Computed values

Formula & Space group & System & Functional & Result & expt. \\
\hline
Mn3ZnN & Pm-3m & - & GGA-PBE & D$_{calc}$ 7.22 g/cm3; E$_{hull}$ (compound itself excluded from the hull) -24 meV per atom; crystal binding energy relative to isolated atoms 3.83 eV per atom; Fermi-level density of states 0.57 per eV per atom & - \\
monoclinic V$_4$NbO$_5$ & No. 12 & - & r2SCAN+U & formation energy from the elements -2.0 eV per atom & - \\
cubic perovskite MgCsF$_3$ & - & - & r2SCAN0 & calculated E$_g$ 10.6 eV & - \\
tetragonal Ru$_3$CoCa$_2$Si$_4$ & No. 115 & - & r²SCAN & formation energy from the elements -0.7 eV per atom & - \\
BaAl2Se4 & P4/nbm & - & GGA-PBE & average volume per atom 30 A^3/atom & - \\
orthorhombic BaC$_4$ & No. 63 & - & r²SCAN & formation energy from the elements 0.1 eV per atom & - \\
trigonal Co$_3$Na$_2$S$_6$ & No. 162 & - & r²SCAN & average volume per atom 17 A^3/atom & - \\
rhombohedral GdHCl & No. 166 & - & r2SCAN+rVV10 & total magnetic moment per atom 0.0 μB/atom & - \\
monoclinic NiRbO$_2$ & No. 12 & - & r2SCAN+rVV10 & calculated E$_g$ 0.8 eV & - \\
Pd3As5Br21 & P-1 & - & r2SCAN+rVV10 & D$_{calc}$ 4.36 g/cm3; E$_{hull}$ (compound itself excluded from the hull) 23 meV per atom; crystal binding energy relative to isolated atoms 2.49 eV per atom & - \\
tetragonal PdCs$_2$Cl$_4$ & No. 123 & - & r²SCAN & average volume per atom 38 A^3/atom & volume 36.76 Å³/atom (diffraction) \\
tetragonal USbN & No. 129 & - & r²SCAN & average volume per atom 21 A^3/atom & - \\
cubic RuTiSrKO$_6$ & No. 216 & - & r²SCAN & formation energy from the elements -2.4 eV per atom & - \\
trigonal CuLi$_5$S$_3$ & No. 156 & - & an optimally tuned hybrid with spin-orbit coupling & calculated E$_g$ 3.9 eV & - \\
hexagonal NbRbO$_2$ & No. 194 & - & r2SCAN+rVV10 & D$_{calc}$ 6.50 g/cm3; E$_{hull}$ (compound itself excluded from the hull) 90 meV per atom; crystal binding energy relative to isolated atoms 5.59 eV per atom & - \\
orthorhombic Bi$_2$ZnBa$_2$ & No. 72 & - & GGA-PBE & average volume per atom 39 A^3/atom & volume 36.96 Å³/atom (200 K, diffraction) \\
CaHBr & P4/nmm & - & r2SCAN+rVV10 & vacuum potential step across an isolated monolayer 0.00 eV & - \\
monoclinic Be$_5$Ge$_3$Si$_2$N$_{10}$ & No. 8 & - & GGA-PBE & total magnetic moment per atom 0.0 μB/atom & - \\
orthorhombic AcN & No. 62 & - & r2SCAN+rVV10 & formation energy from the elements -1.4 eV per atom & - \\
orthorhombic CrCo$_2$Cl$_6$ & No. 58 & element: Cr & r2SCAN+U+V (U and V by linear response) & maximum local magnetic moment (r2SCAN+U+V) 3.51 Bohr magnetons & - \\
hexagonal Ni$_2$Co$_3$La & No. 191 & double counting: fixed, kelvin: 600 & PBEsol+DMFT at 600 K with a fixed double counting, paramagnetic & band gap of the paramagnetic state from DMFT 0.0 eV; effective mass enhancement from dynamical mean-field theory 2.2; DMFT electronic specific heat coefficient per formula unit 95.7 mJ/(mol K²); max. long-lived local moment m$_z$ (DMFT, PM phase) 0.8 Bohr magnetons; max. local √⟨m_z²⟩ (DMFT) 1.61 Bohr magnetons & - \\
monoclinic Sn$_4$Rh & No. 11 & - & r²SCAN & formation energy from the elements -0.2 eV per atom & - \\
orthorhombic ZrO$_2$ & No. 62 & - & HSE & calculated min. direct gap 5.77 eV & ZrO2 (monoclinic, P21/c): smallest direct gap 5.3 eV (electron energy loss spectroscopy) \\
cubic Cu$_3$Cl$_4$ & No. 215 & - & r2SCAN+D3 & formation energy from the elements -0.7 eV per atom & - \\